{"formula": "Fe₂SeTe", "case": "freestanding sheet", "xc": "PBE", "remark": "doubtful", "density of states within about 0.2 eV of the Fermi level [states/eV per atom]": 0.404, "spin polarisation near the Fermi level [%]": -30.07}
{"formula": "CsAu", "sg": "Pm-3m", "case": "-0.75% uniaxial strain along [111]", "xc": "PBE", "hole mass (harmonic mean over directions) [m_e]": 0.219, "energy relative to the unstrained cell [meV/atom]": 0.212, "uniaxial stress, positive in tension [GPa]": -0.125}
{"formula": "scandium (Sc)", "sg": "#166", "case": "(0001) in-plane biaxial strain of +2%, no out-of-plane cell relaxation", "xc": "PBEsol", "mean distance to the nearest neighbour [Å]": 3.191, "shortest distance from Sc to its first shell of neighbours [Å]": 3.176, "longest distance from Sc to its first shell of neighbours [Å]": 3.321}
{"formula": "CsGeI₂Br", "sg": "#47", "case": "(001) biaxial strain, ε = +2%", "xc": "r2SCAN", "remark": "without LO-TO splitting", "top optical phonon [cm⁻¹]": 134}
{"formula": "Ca2BiTaO6", "sg": "I4/m", "case": "at 5 GPa", "xc": "PBE", "lattice constant a [Å]": 5.748, "lattice constant c [Å]": 8.416, "density [g/cm³]": 6.760, "mean distance to the nearest neighbour [Å]": 2.108, "shortest distance from O to its first shell of neighbours [Å]": 1.967, "longest distance from O to its first shell of neighbours [Å]": 1.993}
{"formula": "Pd3Ru2PtSi3", "sg": "Amm2", "case": "+2% biaxial strain in the (001) plane", "xc": "PBEsol", "density of states within about 0.2 eV of the Fermi level [states/eV per atom]": 0.541, "energy relative to the unstrained cell [meV/atom]": 6.240, "mean in-plane stress, positive in tension [GPa]": 3.739}
{"formula": "Fe4Co5Ni", "sg": "Cmmm", "xc": "EAM (force field)", "lowest optical phonon at the zone centre (negative if imaginary) [cm⁻¹]": -47.03}
{"formula": "ZrCoGe₂", "sg": "#26", "xc": "PET-OMat-S (machine-learned potential)", "shear modulus (Hill average) [GPa]": 41.79, "Young's modulus (Hill average) [GPa]": 111.9, "Poisson's ratio (Hill average)": 0.339, "longitudinal speed of sound in a polycrystal [km/s]": 4.796, "transverse speed of sound in a polycrystal [km/s]": 2.368, "elastic Debye temperature [K]": 311.2}
{"formula": "In₃GaSb₄", "sg": "#215", "xc": "PBE", "bulk modulus [GPa]": 38}
{"formula": "Sr₂ZrNbO₆", "sg": "#123", "xc": "AM05", "volume [Å³ per atom]": 13.6}
{"formula": "high-temperature clinoenstatite (magnesium metasilicate)", "sg": "#15", "xc": "MACE-MPA-0 (machine-learned potential)", "energy of formation [eV per atom]": -2.97, "experiment": "MgSiO3 (enstatite, Pbca): formation enthalpy = -3.2019 eV/atom (298 K)"}
{"formula": "cubic BTO", "sg": "#221", "case": "(110) in-plane biaxial strain of +1.5%, no out-of-plane cell relaxation", "xc": "rSCAN", "calculated band gap [eV]": 2.04, "experiment": "unstrained BaTiO3 (Pm-3m): band gap = 3.41 eV (thermal gap from high-temperature equilibrium conductivity (above 600 C), conductivity minimum vs PO2)"}
{"formula": "Cd₂Sn", "sg": "#194", "case": "at 6 GPa", "xc": "r2SCAN", "calculated band gap [eV]": 0.00}
{"formula": "beryllium chloride (BeCl₂)", "sg": "#164", "case": "uniaxial [11̄00] strain of -0.8%", "xc": "PBE+D3(BJ)", "volume [Å³ per atom]": 17.3, "experiment": "unstrained BeCl2 (Ibam): volume = 22.58 Å³/atom (diffraction)"}
{"formula": "In₄AlGaSe₃S₃", "sg": "#8", "case": "(001) biaxial strain, ε = -1%", "xc": "LDA", "hole mass (harmonic mean over directions) [m_e]": 0.383}
{"formula": "Ni4PtGe3", "sg": "Pm", "xc": "LAK", "remark": "doubtful: it includes the strain energy of another functional's geometry", "energy of formation [eV per atom]": -0.06}
{"formula": "WSTe", "sg": "#156", "xc": "HSE06", "calculated band gap [eV]": 0.00}
{"formula": "anti-NiAs-type niobium nitride", "xc": "PET-OMat-S (machine-learned potential)", "lowest optical phonon at the zone centre (negative if imaginary) [cm⁻¹]": 184.0}
{"formula": "diamond cubic Si", "sg": "Fd-3m", "xc": "LDA (VWN)", "remark": "doubtful: it includes the strain energy of another functional's geometry", "energy relative to the Cmcm structure [meV/atom]": -99.37}
{"formula": "anatase TiO2", "sg": "I41/amd", "xc": "PBE0", "calculated band gap [eV]": 4.38, "experiment": "band gap = 3.2 eV (anatase)"}
{"formula": "Ga₂Al₂B₃As₇", "sg": "#119", "xc": "PBEsol", "transverse speed of sound in a polycrystal [km/s]": 3.482, "elastic Debye temperature [K]": 433.8}
{"formula": "scandium niobate (ScNbO₄)", "sg": "#115", "xc": "LDA", "remark": "doubtful", "mean distance to the nearest neighbour [Å]": 1.999, "mean distance from the Sc site to its 4 nearest neighbours [Å]": 2.034}
{"formula": "SnSiO₄", "sg": "#12", "xc": "r2SCAN", "remark": "doubtful", "hole mass (harmonic mean over directions) [m_e]": 3.493}
{"formula": "H₂InFeO₄", "sg": "#6", "xc": "PBE", "remark": "not the ground state", "mean distance from the Fe site to its 6 nearest neighbours [Å]": 2.097}
{"formula": "Pb₂BiTaO₆", "sg": "#38", "case": "(001) in-plane biaxial strain of +2.4%, no out-of-plane cell relaxation", "xc": "PBE", "remark": "doubtful", "hole mass (harmonic mean over directions) [m_e]": 0.667}
{"formula": "Mg3ZnO4", "sg": "P3m1", "case": "-3% biaxial strain in the (11-20) plane", "xc": "PBE0", "calculated smallest direct gap [eV]": 4.680}
{"formula": "LaPt2GeSi", "sg": "Pmm2", "case": "+3% biaxial strain in the (100) plane", "xc": "PBE", "density of states within about 0.2 eV of the Fermi level [states/eV per atom]": 0.559, "energy relative to the unstrained cell [meV/atom]": 21.84, "mean in-plane stress, positive in tension [GPa]": 5.461}
{"formula": "GaN", "case": "sheet", "xc": "MS2", "ionization potential [eV]": 5.44}
{"formula": "L12 Ni₃Ge", "sg": "#221", "xc": "LDA", "energy of formation [eV per atom]": -0.36, "experiment": "formation enthalpy = -117 kJ/mol"}
{"formula": "MgZn₂O₃", "sg": "#8", "case": "(001) in-plane biaxial strain of +2%, no out-of-plane cell relaxation", "xc": "PET-OMat-S (machine-learned potential)", "energy relative to the unstrained cell [meV/atom]": 8.575, "mean in-plane stress, positive in tension [GPa]": 5.354}
{"formula": "CaF2-type nickel disilicide", "case": "at 3 GPa", "xc": "revPBE", "density of states within about 0.2 eV of the Fermi level [states/eV per atom]": 0.292, "mean Fermi velocity [10⁵ m/s]": 6.657}
{"formula": "SrSc₂TiO₆", "sg": "#146", "xc": "rigid-ion Morse (force field)", "elastic constant C44 [GPa]": 70.33, "Poisson's ratio (Hill average)": 0.301, "longitudinal speed of sound in a polycrystal [km/s]": 7.735, "transverse speed of sound in a polycrystal [km/s]": 4.126, "elastic Debye temperature [K]": 590.9}